[the learned potential PET-MAD, at its own relaxed structure and not DFT's] AgGa in Pm: volume V after geometry optimisation with a machine-learned force field = 18.89 Å^3/atom, E_f (MLIP energies, MLIP-relaxed geometries) = 0.076 eV/atom, ML-potential decomposition energy (negative if stable, all structures relaxed with the same potential) = 83 meV/atom [experimental value: AgGa (Pm-3m): volume 15.94 Å³/atom (diffraction)]
[the learned potential PET-OMATPES, at its own relaxed structure and not DFT's] orthorhombic TaCoB₂ in Pnma: volume V after geometry optimisation with a machine-learned force field = 9.44 Å^3/atom, E_f (MLIP energies, MLIP-relaxed geometries) = -0.639 eV/atom, ML-potential decomposition energy (negative if stable, all structures relaxed with the same potential) = -16 meV/atom
[the learned potential PET-MAD, at its own relaxed structure and not DFT's] Y12Ta5Te28 in C2/m: volume V after geometry optimisation with a machine-learned force field = 28.37 Å^3/atom, E_f (MLIP energies, MLIP-relaxed geometries) = -1.151 eV/atom, ML-potential decomposition energy (negative if stable, all structures relaxed with the same potential) = 139 meV/atom
[the learned potential PET-MAD, at its own relaxed structure and not DFT's] tetragonal Zr₃N₄ in I4/mmm: volume V after geometry optimisation with a machine-learned force field = 13.04 Å^3/atom, E_f (MLIP energies, MLIP-relaxed geometries) = -1.616 eV/atom, ML-potential decomposition energy (negative if stable, all structures relaxed with the same potential) = 209 meV/atom [experimental value: Zr3N4 (I-43d): volume 10.94 Å³/atom (diffraction)]
[the learned potential PET-MAD, at its own relaxed structure and not DFT's] tetragonal SrLaMo in I4/mmm: volume V after geometry optimisation with a machine-learned force field = 35.93 Å^3/atom, E_f (MLIP energies, MLIP-relaxed geometries) = 0.065 eV/atom, ML-potential decomposition energy (negative if stable, all structures relaxed with the same potential) = 65 meV/atom
[the learned potential PET-MAD, at its own relaxed structure and not DFT's] orthorhombic NbGe₂ in Fddd: volume V after geometry optimisation with a machine-learned force field = 16.17 Å^3/atom, E_f (MLIP energies, MLIP-relaxed geometries) = -0.333 eV/atom, ML-potential decomposition energy (negative if stable, all structures relaxed with the same potential) = -38 meV/atom [experimental value: NbGe2 (P6222): formation enthalpy -20.8 kcal/mol (298 K)]
[the learned potential PET-OMATPES, at its own relaxed structure and not DFT's] orthorhombic Hf₂Ni₅N in Cmcm: volume V after geometry optimisation with a machine-learned force field = 12.03 Å^3/atom, E_f (MLIP energies, MLIP-relaxed geometries) = -0.682 eV/atom, ML-potential decomposition energy (negative if stable, all structures relaxed with the same potential) = 72 meV/atom
[the learned potential PET-MAD, at its own relaxed structure and not DFT's] tetragonal Pt₅Si₂ in I4/m: volume V after geometry optimisation with a machine-learned force field = 15.80 Å^3/atom, E_f (MLIP energies, MLIP-relaxed geometries) = -0.653 eV/atom, ML-potential decomposition energy (negative if stable, all structures relaxed with the same potential) = 5 meV/atom
[the learned potential PET-MAD, at its own relaxed structure and not DFT's] orthorhombic Hf₆Ge in Pbcm: volume V after geometry optimisation with a machine-learned force field = 21.40 Å^3/atom, E_f (MLIP energies, MLIP-relaxed geometries) = -0.205 eV/atom, ML-potential decomposition energy (negative if stable, all structures relaxed with the same potential) = 102 meV/atom
[the learned potential PET-MAD, at its own relaxed structure and not DFT's] monoclinic RuTe in Cm: volume V after geometry optimisation with a machine-learned force field = 20.88 Å^3/atom, E_f (MLIP energies, MLIP-relaxed geometries) = -0.058 eV/atom, ML-potential decomposition energy (negative if stable, all structures relaxed with the same potential) = 238 meV/atom
[the learned potential PET-MAD, at its own relaxed structure and not DFT's] Ti3Cu3Sb4 in R3m: volume V after geometry optimisation with a machine-learned force field = 20.06 Å^3/atom, E_f (MLIP energies, MLIP-relaxed geometries) = -0.228 eV/atom, ML-potential decomposition energy (negative if stable, all structures relaxed with the same potential) = 127 meV/atom
[the learned potential PET-MAD, at its own relaxed structure and not DFT's] Mg3IrO5 in Cmcm: volume V after geometry optimisation with a machine-learned force field = 10.03 Å^3/atom, E_f (MLIP energies, MLIP-relaxed geometries) = -2.134 eV/atom, ML-potential decomposition energy (negative if stable, all structures relaxed with the same potential) = 171 meV/atom
[the learned potential PET-OMATPES, at its own relaxed structure and not DFT's] trigonal Mn₇Fe₂Ge₇ in P312: volume V after geometry optimisation with a machine-learned force field = 14.43 Å^3/atom, E_f (MLIP energies, MLIP-relaxed geometries) = -0.101 eV/atom, ML-potential decomposition energy (negative if stable, all structures relaxed with the same potential) = 129 meV/atom
[the learned potential PET-OMATPES, at its own relaxed structure and not DFT's] orthorhombic NiAlTaO₅ in Cmc2₁: volume V after geometry optimisation with a machine-learned force field = 11.28 Å^3/atom, E_f (MLIP energies, MLIP-relaxed geometries) = -2.580 eV/atom, ML-potential decomposition energy (negative if stable, all structures relaxed with the same potential) = 108 meV/atom
[the learned potential PET-MAD, at its own relaxed structure and not DFT's] monoclinic W₂N₃ in Cm: volume V after geometry optimisation with a machine-learned force field = 10.94 Å^3/atom, E_f (MLIP energies, MLIP-relaxed geometries) = -0.489 eV/atom, ML-potential decomposition energy (negative if stable, all structures relaxed with the same potential) = -44 meV/atom
[the learned potential PET-MAD, at its own relaxed structure and not DFT's] tetragonal InTa₃N₆ in I4₁/amd: volume V after geometry optimisation with a machine-learned force field = 13.11 Å^3/atom, E_f (MLIP energies, MLIP-relaxed geometries) = -0.911 eV/atom, ML-potential decomposition energy (negative if stable, all structures relaxed with the same potential) = 124 meV/atom
[the learned potential PET-MAD, at its own relaxed structure and not DFT's] orthorhombic TaRh₃Ge₃ in Pnma: volume V after geometry optimisation with a machine-learned force field = 15.42 Å^3/atom, E_f (MLIP energies, MLIP-relaxed geometries) = -0.449 eV/atom, ML-potential decomposition energy (negative if stable, all structures relaxed with the same potential) = 127 meV/atom
[the learned potential PET-MAD, at its own relaxed structure and not DFT's] monoclinic SrLaAl in P2/m: volume V after geometry optimisation with a machine-learned force field = 35.82 Å^3/atom, E_f (MLIP energies, MLIP-relaxed geometries) = -0.236 eV/atom, ML-potential decomposition energy (negative if stable, all structures relaxed with the same potential) = 68 meV/atom
[the learned potential PET-MAD, at its own relaxed structure and not DFT's] Ti5Si2S in Pnma: volume V after geometry optimisation with a machine-learned force field = 15.17 Å^3/atom, E_f (MLIP energies, MLIP-relaxed geometries) = -0.989 eV/atom, ML-potential decomposition energy (negative if stable, all structures relaxed with the same potential) = -2 meV/atom
[the learned potential PET-MAD, at its own relaxed structure and not DFT's] orthorhombic Ta₄O₅ in Cmmm: volume V after geometry optimisation with a machine-learned force field = 12.22 Å^3/atom, E_f (MLIP energies, MLIP-relaxed geometries) = -2.354 eV/atom, ML-potential decomposition energy (negative if stable, all structures relaxed with the same potential) = 60 meV/atom
[the learned potential PET-MAD, at its own relaxed structure and not DFT's] hexagonal ZrN in P6₃/mmc: volume V after geometry optimisation with a machine-learned force field = 17.08 Å^3/atom, E_f (MLIP energies, MLIP-relaxed geometries) = -1.370 eV/atom, ML-potential decomposition energy (negative if stable, all structures relaxed with the same potential) = 591 meV/atom [experimental value: ZrN (B1, Fm-3m): formation enthalpy -365.5 kJ/mol; ZrN (Fm-3m): volume 11.99 Å³/atom (diffraction)]
[the learned potential PET-MAD, at its own relaxed structure and not DFT's] monoclinic In₁₀B₁₁ in Cm: volume V after geometry optimisation with a machine-learned force field = 17.77 Å^3/atom, E_f (MLIP energies, MLIP-relaxed geometries) = 0.178 eV/atom, ML-potential decomposition energy (negative if stable, all structures relaxed with the same potential) = 178 meV/atom
[the learned potential PET-MAD, at its own relaxed structure and not DFT's] monoclinic SrGaS₃ in P2₁/c: volume V after geometry optimisation with a machine-learned force field = 23.50 Å^3/atom, E_f (MLIP energies, MLIP-relaxed geometries) = -1.401 eV/atom, ML-potential decomposition energy (negative if stable, all structures relaxed with the same potential) = 63 meV/atom
[the learned potential PET-MAD, at its own relaxed structure and not DFT's] orthorhombic Ta₂MoN₄ in Pmma: volume V after geometry optimisation with a machine-learned force field = 11.04 Å^3/atom, E_f (MLIP energies, MLIP-relaxed geometries) = -0.992 eV/atom, ML-potential decomposition energy (negative if stable, all structures relaxed with the same potential) = 75 meV/atom
[the learned potential PET-OMATPES, at its own relaxed structure and not DFT's] orthorhombic BaFe₂TiO₆ in Pnma: volume V after geometry optimisation with a machine-learned force field = 12.84 Å^3/atom, E_f (MLIP energies, MLIP-relaxed geometries) = -2.398 eV/atom, ML-potential decomposition energy (negative if stable, all structures relaxed with the same potential) = 78 meV/atom
[the learned potential PET-MAD, at its own relaxed structure and not DFT's] tetragonal ScRuSn in I4/mmm: volume V after geometry optimisation with a machine-learned force field = 20.51 Å^3/atom, E_f (MLIP energies, MLIP-relaxed geometries) = -0.617 eV/atom, ML-potential decomposition energy (negative if stable, all structures relaxed with the same potential) = -8 meV/atom
[the learned potential PET-MAD, at its own relaxed structure and not DFT's] tetragonal Sr₃ZrSe₅ in I4/mcm: volume V after geometry optimisation with a machine-learned force field = 29.12 Å^3/atom, E_f (MLIP energies, MLIP-relaxed geometries) = -1.958 eV/atom, ML-potential decomposition energy (negative if stable, all structures relaxed with the same potential) = 165 meV/atom
[the learned potential PET-OMATPES, at its own relaxed structure and not DFT's] orthorhombic AlCrSe₃ in Pnma: volume V after geometry optimisation with a machine-learned force field = 23.93 Å^3/atom, E_f (MLIP energies, MLIP-relaxed geometries) = -1.006 eV/atom, ML-potential decomposition energy (negative if stable, all structures relaxed with the same potential) = -42 meV/atom
[the learned potential PET-MAD, at its own relaxed structure and not DFT's] monoclinic Ag₃ZnO₂ in C2/m: volume V after geometry optimisation with a machine-learned force field = 15.55 Å^3/atom, E_f (MLIP energies, MLIP-relaxed geometries) = -0.497 eV/atom, ML-potential decomposition energy (negative if stable, all structures relaxed with the same potential) = 133 meV/atom
[the learned potential PET-MAD, at its own relaxed structure and not DFT's] rhombohedral Sc₂Te₃ in R3̄c: volume V after geometry optimisation with a machine-learned force field = 30.67 Å^3/atom, E_f (MLIP energies, MLIP-relaxed geometries) = -1.430 eV/atom, ML-potential decomposition energy (negative if stable, all structures relaxed with the same potential) = 31 meV/atom [experimental value: Sc2Te3 (Fddd): volume 29.41 Å³/atom (298 K, diffraction)]
[the learned potential PET-MAD, at its own relaxed structure and not DFT's] orthorhombic MgAlZrN₃ in Cmcm: volume V after geometry optimisation with a machine-learned force field = 12.97 Å^3/atom, E_f (MLIP energies, MLIP-relaxed geometries) = -1.131 eV/atom, ML-potential decomposition energy (negative if stable, all structures relaxed with the same potential) = 500 meV/atom
[the learned potential PET-MAD, at its own relaxed structure and not DFT's] trigonal Ti₁₈Ru₉Si₈ in P3̄1m: volume V after geometry optimisation with a machine-learned force field = 14.90 Å^3/atom, E_f (MLIP energies, MLIP-relaxed geometries) = -0.811 eV/atom, ML-potential decomposition energy (negative if stable, all structures relaxed with the same potential) = 44 meV/atom